{"compound": "Al1 Cu1 Ti2", "space_group": "P4/mmm, no. 123", "method": "EAM (force field)", "remark": "doubtful: it relaxed to a cell whose proportions differ from the given one's by over 8%", "shear modulus (Hill average) [GPa]": 36.81, "Young's modulus (Hill average) [GPa]": 98.65, "elastic constant C11 [GPa]": 135.1, "elastic constant C12 [GPa]": 90.24, "elastic constant C13 [GPa]": 90.25, "elastic constant C33 [GPa]": 117.1}
{"compound": "silica", "space_group": "C2, no. 5", "method": "r2SCAN", "mean electronic relative permittivity": 2.132, "long-wavelength refractive index (mean over directions)": 1.460, "measured": "SiO2 (amorphous): electronic permittivity 2.25, refractive index 1.458 (fibre core)"}
{"compound": "IrO2", "space_group": "P42/mnm", "system": "-2% uniaxial strain along [100]", "method": "HSE06", "volume [Å³/atom]": 10.4, "measured": "unstrained IrO2 (P42/mnm): volume 10.68 Å³/atom (diffraction)"}
{"compound": "lanthanum zirconate", "space_group": "C2/m, no. 12", "method": "PBEsol", "volume [Å³/atom]": 17.9, "measured": "La2Zr2O7 (Fd-3m): volume 14.35 Å³/atom (diffraction)"}
{"compound": "Au4 S6 Si1 Sn1", "space_group": "Cm, no. 8", "method": "PBEsol", "transverse speed of sound in a polycrystal [km/s]": 1.018, "elastic Debye temperature [K]": 116.2}
{"compound": "ilmenite-type zinc metatitanate", "method": "r2SCAN+D3(BJ)-ATM", "volume [Å³/atom]": 10.2}
{"compound": "As1 Cd1 I1 Sr1", "space_group": "R-3m, no. 166", "system": "same cell size and shape as SrZnAsI", "method": "rVV10", "remark": "without LO-TO splitting", "top optical phonon [cm-1]": 187}
{"compound": "Rb2MgCdAs2", "space_group": "P-4m2", "method": "PBEsol", "volume [Å³/atom]": 28.3}
{"compound": "Cs2CaCd2S4", "space_group": "C2/m", "method": "WC", "volume [Å³/atom]": 28.2}
{"compound": "As1 Bi2 Sb1 Sc4", "space_group": "P2/m, no. 10", "method": "PBEsol", "energy of formation [eV/atom]": -0.95}
{"compound": "arsenic trioxide", "space_group": "Pnma, no. 62", "method": "HSE06+D3(BJ)", "calculated band gap [eV]": 3.44, "measured": "As2O3 (phase not stated): band gap 4.0 eV"}
{"compound": "As2 In5 P2 Sb1", "space_group": "R3m, no. 160", "method": "GFN1-xTB (tight binding)", "volume [Å³/atom]": 28.5}
{"compound": "CsNdO2", "space_group": "R-3m", "system": "at 4 GPa", "method": "SevenNet-0+D3(BJ) (machine-learned potential)", "remark": "without LO-TO splitting", "top optical phonon [cm-1]": 436}
{"compound": "Al1 Cu1 Ir1 Pd1", "space_group": "F-43m, no. 216", "method": "r2SCAN+rVV10", "energy of formation [eV/atom]": -0.52}
{"compound": "Cu2 Ge1 Pd3", "space_group": "Cmmm, no. 65", "method": "r2SCAN", "density of states within about 0.2 eV of the Fermi level [states/eV per atom]": 0.267, "shear modulus (Hill average) [GPa]": 54.43, "Young's modulus (Hill average) [GPa]": 147.6, "Poisson's ratio (Hill average)": 0.355, "longitudinal speed of sound in a polycrystal [km/s]": 4.808, "transverse speed of sound in a polycrystal [km/s]": 2.278}
{"compound": "Cu1 Fe1 O6 Sr2", "space_group": "R-3, no. 148", "method": "HSE06", "net moment [μB/atom]": 0.50}
{"compound": "Cr1 Fe3 Zr2", "space_group": "R-3m, no. 166", "method": "PBEsol", "remark": "not the ground state", "elastic constant C13 [GPa]": 143.8, "elastic constant C33 [GPa]": 251.4, "elastic constant C44 [GPa]": 46.04, "highest zone-centre vibration of the computed cell [cm⁻¹]": 323.5, "largest spin moment on one atom [μB]": 0.802, "Poisson's ratio (Hill average)": 0.354}
{"compound": "Cr1 Ti4", "space_group": "I4/m, no. 87", "method": "r2SCAN+rVV10", "volume [Å³/atom]": 15.8}
{"compound": "MgMoAu2", "space_group": "P4/mmm", "system": "on the lattice of MgMoIr2", "method": "PBEsol", "mean distance to the nearest neighbour [Å]": 2.699, "mean distance from the Au site to its 12 nearest neighbours [Å]": 2.757}
{"compound": "Br6 Pt1 Ra1", "space_group": "R-3m, no. 166", "method": "HSE06", "volume [Å³/atom]": 34.0}
{"compound": "K5 P2 Rb1", "space_group": "P3m1, no. 156", "system": "(0001) plane strained biaxially by -1.5%", "method": "r2SCAN", "volume [Å³/atom]": 35.0}
{"compound": "Ba2CrTaO6", "space_group": "Fm-3m", "method": "HSE06", "remark": "not the ground state", "calculated band gap [eV]": 3.87}
{"compound": "LiZnAsO4", "space_group": "I-4", "method": "r2SCAN", "mean electron mass [m_e]": 0.46}
{"compound": "silver aluminum sulfide", "space_group": "R3m, no. 160", "method": "PBE0", "calculated smallest direct gap [eV]": 3.473, "measured": "AgAlS2 (I-42d): band gap 3.13 eV (single crystal, room-temperature gap)"}
{"compound": "Au2 Cr1 In1 O4", "space_group": "C2/m, no. 12", "method": "PBEsol", "remark": "not the ground state", "transverse speed of sound in a polycrystal [km/s]": 2.104, "elastic Debye temperature [K]": 299.7}
{"compound": "As4 Be1 Cd1 Si2", "space_group": "I-4, no. 82", "method": "r2SCAN", "remark": "without LO-TO splitting", "top optical phonon [cm-1]": 472}
{"compound": "NbAu", "space_group": "Cmme", "method": "WC", "density of states within about 0.2 eV of the Fermi level [states/eV per atom]": 0.624, "mean Fermi velocity [10⁵ m/s]": 5.220}
{"compound": "Ni2In-type MnCoGe", "system": "(10-10) plane strained biaxially by +2.4%", "method": "HSEsol", "volume [Å³/atom]": 13.1}
{"compound": "Ba4 O3 Te1", "space_group": "Pm-3m, no. 221", "method": "OFR2", "remark": "doubtful: the cell and its end members may not have kept one structure", "energy of mixing from BaO and BaTe in the Fm-3m structure [meV/atom]": 538.8}
{"compound": "As1 Fe5 Si1", "space_group": "P4/mmm, no. 123", "system": "(001) plane strained biaxially by -2%", "method": "HSE06", "calculated band gap [eV]": 0.00}
{"compound": "Cu4 Ge1 Mg2 S8 Si1", "space_group": "Pm, no. 6", "method": "HSE06", "remark": "without LO-TO splitting", "top optical phonon [cm-1]": 519}
{"compound": "AlLaCu", "space_group": "P4/nmm", "method": "r2SCAN", "resistivity times mean free path, ρλ (along c) [10⁻¹⁶ Ω m²]": 30.21}